Calculated properties

Task: estimate the LAK result for Pb₆SSe₃Te₂ [Pm, monoclinic] (remark: doubtful).
Answer: electron effective mass m* 0.17 m₀

Q: What does PBE+D3(BJ) give for CuH₄BiO₄ [P2/m, monoclinic]?
A: The lattice parameter a is 4.416 Å, the unit-cell edge length b is 3.740 Å, the cell parameter along the c axis is 6.105 Å, the calculated density is 5.610 g/cm^3, the mean nearest-neighbor separation is 1.228 Å and the β angle of the conventional unit cell is 91.00 deg.

Q: What does PBEsol give for AgO [P42/mmc] (+1.6% biaxial strain in the (001) plane)?
A: The average volume per atom is 14.5 Å³ per atom.
In the lab, unstrained AgO (C2/c) shows a volume of 13.33 Å³/atom (diffraction).

Q: What does PET-OMat-S+D3(BJ) (machine-learned potential) give for CuPt-ordered InAlP2 [R3m] (+0.75% uniaxial strain along [11-20])?
A: The average volume per atom is 22.8 Å³ per atom.

Task: estimate the PBE result for Pd₂Ni₂GeSi₃ [Pm, monoclinic] (ε_[001] = -0.75%, uniaxial).
Answer: DOS near EF (about ±0.2 eV) 0.329 states/eV per atom, strain energy per atom 0.235 meV atom⁻¹ and uniaxial normal stress (compression negative) -0.832 GPa

Task: estimate the PBE result for Ruddlesden–Popper Sr₄V₃O₁₀ (biaxially strained by +1% in the (001) plane, cell otherwise fixed).
Answer: DOS near EF (about ±0.4 eV) 0.343 states/eV per atom, spin polarization around the Fermi energy 55.99 %, highest spin magnetic moment among all atomic sites 0.909 μ_B, strain energy per atom 5.639 meV atom⁻¹ and average in-plane stress (σxx + σyy)/2 (tensile > 0) 2.373 GPa

Q: What does PBE give for Li₂TaNbO₆ [C2/m, monoclinic] (remark: doubtful: it includes the strain energy of another functional's geometry)?
A: The heat of formation is -2.62 eV per atom.

Q: What does LDA give for AlCNi3 [Pm-3m] (-0.75% biaxial strain in the (001) plane)?
A: The average volume per atom is 10.0 Å³ per atom.

Q: What does PBE0@PBE give for GaAl₂BN₄ [Ama2, orthorhombic]?
A: The calculated band gap is 4.85 eV.

Q: What does LDA give for zincblende GaSb [F4̄3m, cubic] (ε_[110] = +2%, uniaxial)?
A: The average volume per atom is 27.8 Å³ per atom.

Task: estimate the r2SCAN result for BaSrTi₂O₆ [I4mm, tetragonal] (-2.4% biaxial strain parallel to (001)) (remark: doubtful).
Answer: directional harmonic mean hole mass ⟨1/mh*⟩⁻¹ 1.242 m₀

Q: What does MACE-MPA-0 (machine-learned potential) give for TaNbP₂ [P3m1, trigonal]?
A: The modulus of rigidity (Hill average) is 81.68 GPa, the modulus of elasticity (Hill average) is 208.6 GPa, the elastic stiffness coefficient c11 is 279.3 GPa, the elastic stiffness coefficient c12 is 87.73 GPa, the elastic stiffness coefficient c13 is 104.2 GPa and the elastic stiffness coefficient c33 is 253.8 GPa.